{"compound": "(100)-oriented tetragonal BaCdSbF surface", "space_group": "#129", "system": "9.3 Å thick layer", "method": "HSE06@PBE", "ionization energy [eV]": 3.48}
{"compound": "orthorhombic ScNbB₂", "space_group": "#26", "method": "PBEsol", "density of states within about 0.4 eV of the Fermi level [states/eV per atom]": 0.534}
{"compound": "hexagonal MoSeTe", "space_group": "#186", "system": "two-dimensional structure, 1 ML", "method": "r2SCAN", "remark": "doubtful: it includes the strain energy of another functional's geometry", "energy of formation [eV/atom]": -0.47}
{"compound": "ZrNiAl", "space_group": "P-62m", "method": "PBE", "density of states within about 0.2 eV of the Fermi level [states/eV per atom]": 0.544}
{"compound": "tetragonal cadmium aluminum sulfide", "space_group": "#82", "system": "Ga_{Al} defect (site 1 of 2), 1/10 substitution", "method": "LDA", "lattice constant a [Å]": 5.447, "lattice constant c [Å]": 10.10, "mean distance from the doped site to its 4 nearest neighbours [Å]": 2.267, "change in volume per atom [%]": 0.019}
{"compound": "Zn2SnGeN4", "space_group": "Pc", "method": "PET-OMAD-S+D3(BJ) (machine-learned potential)", "energy of formation [eV/atom]": -0.27}
{"compound": "(001)-oriented C54-titanium disilicide surface", "system": "10.6 Å thick layer", "method": "PBEsol", "work function [eV]": 3.76, "expt.": "TiSi2 (Fddd): work function 3.95 eV"}
{"compound": "tetragonal Ga₄Al₂P₃Sb₃", "space_group": "#115", "method": "PBE", "lattice constant a [Å]": 4.141, "lattice constant c [Å]": 17.61}
{"compound": "Ta3AlC2", "space_group": "P63/mmc", "system": "Fe substituting for Al, 25% Fe", "method": "PBE", "lattice constant a [Å]": 3.108, "lattice constant c [Å]": 19.01, "mean distance from the doped site to its 12 nearest neighbours [Å]": 2.883, "change in volume per atom [%]": -1.074}
{"compound": "(112̄0)-oriented trigonal SiGe surface", "space_group": "#156", "system": "hydrogen-terminated film, 5.9 Å thick", "method": "LDA", "ionization energy [eV]": 4.81}
{"compound": "magnesium metagermanate ilmenite", "method": "PBE+U", "volume [Å³/atom]": 10.3, "expt.": "volume 9.67 Å³/atom (diffraction)"}
{"compound": "KRbSn2O3", "space_group": "R-3m", "system": "neutral K vacancy, 28-atom cell, from the pure elements", "method": "PET-OMat-S (machine-learned potential)", "defect formation energy [eV]": 1.94}
{"compound": "(010)-oriented orthorhombic titanium(IV) oxide surface", "space_group": "#62", "system": "7.5 Å thick layer", "method": "PBEsol", "remark": "doubtful: it includes the strain energy of another functional's geometry", "surface energy [J/m2]": 0.44, "expt.": "TiO2 (rutile, P42/mnm): mean surface energy 2.2 J/m² (surface enthalpy)"}
{"compound": "HfWN2", "space_group": "P-6m2", "system": "(11-20) surface, 3.7 Å film", "method": "PBEsol", "work function [eV]": 2.97}
{"compound": "tetragonal BST 50/50", "space_group": "#123", "method": "LDA", "energy of formation [eV/atom]": -3.50}
{"compound": "galena (PbS)", "space_group": "Fm-3m", "system": "Se substituting for S, 1 in 16", "method": "r2SCAN", "substitution energy [eV]": 0.08}